DFT results

Ge5Si9C2 (Pm), neutral Si-on-Ge antisite (next to 2 Ge and 2 Si), 32-atom cell, from the pure elements by PBEsol => defect formation energy -0.13 eV
ZnZr2Mg2 (I4/mmm, No. 139) by LDA => density of states within about 0.4 eV of the Fermi energy 0.774 states/eV per atom
Ru2HfGe(110) slab (Fm-3m, No. 225), film thickness 6.6 Å by HSE06 (remark: doubtful: it includes the strain energy of another functional's geometry) => surface energy 2.48 J/m^2
MgSc3Ru2Ir2Zn4 (Cm) by r²SCAN => theoretical VBM–CBM gap 0.00 eV
Ga8PdMg2 (Cmmm, No. 65) by PBEsol => lattice constant a 5.911 Å, length of lattice vector b 5.941 Å, cell parameter along the c axis 11.01 Å
AlMnGe (I4mm, No. 107) by PBEsol => average volume per atom 12.7 Å3/atom [measured: AlMnGe (P4/nmm): volume 15.15 Å³/atom (diffraction)]
Ga2AlAs3 (P31m) by PET-MAD-S 1.6 (machine-learned potential) => bulk elastic modulus 67 GPa
Sc4Rh7Ge6 (Im-3m), Nb substituting for Sc, 1 in 8 by rev-vdW-DF2 => density of states within about 0.4 eV of the Fermi energy 0.458 states/eV per atom
SnCd4S5(100) slab (I4/mmm, No. 139), film thickness 7.7 Å by r²SCAN => theoretical minimum direct band gap 0.833 eV
Bi3Sb3S4Te5 (P1, No. 1) by rVV10 => formation enthalpy -0.25 eV per atom
La2Mg(100) slab (Cmcm, No. 63), film thickness 3.8 Å by HSE06 (remark: doubtful: it includes the strain energy of another functional's geometry) => surface energy 0.83 J/m^2
ordered AlP0.5As0.5 (P4/mmm, No. 123) by MACE-MPA-0 (machine-learned potential) => bulk elastic modulus 97 GPa